First-principles data

Sc1 Si2 (I4/mmm, tetragonal)
functional: GGA-PBEsol
mean atomic volume: 16.4 Å³ per atom
measured: Sc1 Si2 (P6/mmm): volume = 14.97 Å³/atom (diffraction)

Ge1 Mn2 (P6_3/mmc, hexagonal)
functional: GGA-PBEsol
mean atomic volume: 12.1 Å³ per atom

N3 Nb1 Sr2 (C2/c, monoclinic), under biaxial strain of +2% in the (001) plane
functional: GGA-PBEsol
hole effective mass (harmonic mean over directions): 1.962 m_e
E_strain: 5.778 meV per atom
direction-averaged in-plane stress σip (positive for tension): 2.696 GPa

Ge1 Nb7 (I4/mmm, tetragonal)
functional: SOGGA11
N(E) within ~0.2 eV of EF: 1.095 states/eV per atom

F6 N1 Na1 Rb2 (Fm-3m, cubic), in the unit cell of Cs2NaNF6
functional: r²SCAN
theoretical bandgap: 3.17 eV

Cd3 Mg1 S2 Se2 (R3m, rhombohedral)
functional: GGA-PBEsol
mean atomic volume: 20.5 Å³ per atom

Co1 Fe1 In1 (P6_3/mmc, hexagonal)
functional: LDA (VWN)
N(E) within ~0.2 eV of EF: 0.897 states/eV per atom
spin polarization around the Fermi energy: -36.21 %
highest spin magnetic moment among all atomic sites: 2.516 Bohr magnetons

Pt2 Ta3 (I4/mmm, tetragonal)
functional: EAM (force field)
remark: doubtful: it relaxed to a cell whose proportions differ from the given one's by over 8%
mean atomic volume: 17.3 Å³ per atom